Calculated properties

With r2SCAN, we obtain for PbSiSn2 (P-4m2) an average volume per atom of 32.4 Å3/atom.
Calculations on fluorite-type PtAl2 (Fm-3m) with PBEsol yield an average volume per atom of 17.1 Å3/atom. When it is measured, the volume is 17.20 Å³/atom (diffraction).
Calculations on NiCdZn2O4 (Amm2) with PBE yield an average volume per atom of 13.9 Å3/atom.
With PET-OMat-S (machine-learned potential), we obtain for Cl2Co3Na2P2 (C2/c) an average volume per atom of 19.2 Å3/atom.
Calculations on otavite (CCdO3) (R-3c) (+0.75% biaxial strain parallel to (10-10)) with PBE yield an average volume per atom of 12.2 Å3/atom. In the lab, unstrained CCdO3 (R-3c) shows a volume of 11.39 Å³/atom (diffraction).
With PET-MAD-S 1.6 (machine-learned potential), we obtain for Pt3IrGe2Si2 (Pm) an average volume per atom of 15.5 Å3/atom.
Calculations on B6Mo5 (Cmmm) with r2SCAN yield an average volume per atom of 9.8 Å3/atom.
With RPBE, we obtain for IrMnPb2Y2 (P-4m2) an average volume per atom of 24.8 Å3/atom.
With SCAN, we obtain for HfSi4WZr2 (Pm) an average volume per atom of 16.3 Å3/atom.
With SevenNet-0 (machine-learned potential), we obtain for SiCO4 (P2) (+4.5% biaxial strain in the (001) plane) an average volume per atom of 10.6 Å3/atom.
Calculations on O4TaTi (P-4m2) with r2SCAN yield an average volume per atom of 10.3 Å3/atom.
With CHGNet 0.3.0 (machine-learned potential), we obtain for BiO6Sn2Ta (I4/m) an average volume per atom of 15.2 Å3/atom.
Calculations on GdO4V (I41/amd) (+2% biaxial strain parallel to (001)) with PBE yield an average volume per atom of 14.5 Å3/atom. Measurements on unstrained GdO4V (I41/amd) find a volume of 13.63 Å³/atom (diffraction).
Calculations on AlCTi2 (R-3m) (2 GPa) with PBE yield an average volume per atom of 13.9 Å3/atom.
Calculations on Pb4S2SeTe (Pm) with rev-vdW-DF2 yield an average volume per atom of 29.7 Å3/atom.
With r²SCAN+rVV10, we obtain for MgAl2HfO6 (R32) an average volume per atom of 9.3 Å3/atom.
Calculations on Bi2GeTe4 (R3m) (+3% biaxial strain parallel to (0001)) with LDA yield an average volume per atom of 31.6 Å3/atom. When unstrained Bi2GeTe4 (R-3m) is measured, the volume is 29.61 Å³/atom (diffraction).
Calculations on cubic Laves phase V2Zr with PBEsol yield an average volume per atom of 16.0 Å3/atom. When it is measured, the volume is 17.23 Å³/atom (diffraction).
Calculations on PtSe10Sn4 (P-3m1) with rev-vdW-DF2 yield an average volume per atom of 24.9 Å3/atom.
With MACE-MPA-0 (machine-learned potential), we obtain for CoRu (P3m1) (+1% biaxial strain parallel to (0001)) an average volume per atom of 12.7 Å3/atom.
With SCAN, we obtain for rock salt CZr an average volume per atom of 13.0 Å3/atom. As measured, it has a volume of 12.98 Å³/atom (298 K, diffraction).
Calculations on rhombohedral BiFeO3 (R3c) with PBE yield an average volume per atom of 12.8 Å3/atom. Experimentally, BiFeO3 (R3c) has a volume of 12.47 Å³/atom (295 K, diffraction).
With SevenNet-l3i5+D3(BJ) (machine-learned potential), we obtain for GaInSSe (Pm) an average volume per atom of 25.7 Å3/atom.
With PBEsol, we obtain for Ag2AuCu2In7 (P2) (4 GPa) an average volume per atom of 19.0 Å3/atom.